Simulation summary

| formula | symmetry | method | remark | calculated band gap [eV] | measured |
|---|---|---|---|---|---|
| NbOI2 | C2, No. 5 | optB86b-vdW | - | 0.7 | NbOI2 (C2): optical gap 1.74 eV (nanostructure, 100 nm, optical absorption) |
| Pb4AlSb3O13 | R3m, No. 160 | DD-r²SCANH with spin-orbit coupling | - | 2.7 | - |
| Li6SiSb | P4/mmm, No. 123 | r²SCAN | - | 0.0 | - |
| Pb3V2O8 | C2/c, No. 15 | HSE | - | 4.0 | - |
| Dy3CuGeS7 | P63, No. 173 | r²SCAN | 4f levels left out | 2.1 | - |
| Ba2GeI6 | P-3, No. 147 | HSE | - | 3.0 | - |
| RbLiO | Pnma | r²SCAN | - | 3.0 | - |
| Li2CaHfF8 | I-4, No. 82 | HSE | - | 9.5 | - |
| Cs2GeTeS2 | C2/m, No. 12 | G0W0 with spin-orbit coupling | - | 3.4 | - |
| TlZn2SbTe4 | P-3m1, No. 164 | HSE | - | 1.1 | - |
| Li2SnO2 | C2/c, No. 15 | HSE | - | 1.9 | - |
| RaSrAs2 | P-6m2, No. 187 | HSE | - | 0.6 | - |
| NaPF6 | R-3, No. 148 | r²SCAN | - | 8.2 | - |
| K2ZrSe3 | C2/m, No. 12 | HSE | - | 2.3 | - |
| TlBa3N3 | P63/m | HSE | - | 1.1 | - |
| Ra2TiO4 | P21/c | HSE | - | 5.3 | - |
| CdBe(SCN)4 | C2, No. 5 | r²SCAN | - | 4.2 | - |
| BaCN2 | R-3m, No. 166 | HSE | - | 4.0 | - |
| Zr3Ga | P63/mmc, No. 194 | r²SCAN | - | 0.0 | - |
| CsInO2 | P63/mmc | HSE | - | 3.6 | - |
| KLiZnO2 | P3m1, No. 156 | DD-r²SCANH with spin-orbit coupling | - | 5.0 | - |
| NaCoSe2 | P-3m1 | HSE | - | 1.3 | - |
| Hg3SnF6 | R-3, No. 148 | HSE | - | 2.8 | - |
| LiHgSI | Pna21, No. 33 | HSE | - | 3.5 | - |